DFT results

Task: estimate the DFT-PBEsol result for BaCaPb (Pnma) (at 1 GPa).
Answer: cell volume per atom 36.4 Å3/atom

Q: What does CHGNet 0.3.0 (machine-learned potential) give for cubic cesium lead trichloride (Pm-3m) (-0.5% (001) biaxial strain)?
A: The cell volume per atom is 37.6 Å3/atom.
In experiments on unstrained CsPbCl3 (Pm-3m), the volume is 35.22 Å³/atom (diffraction).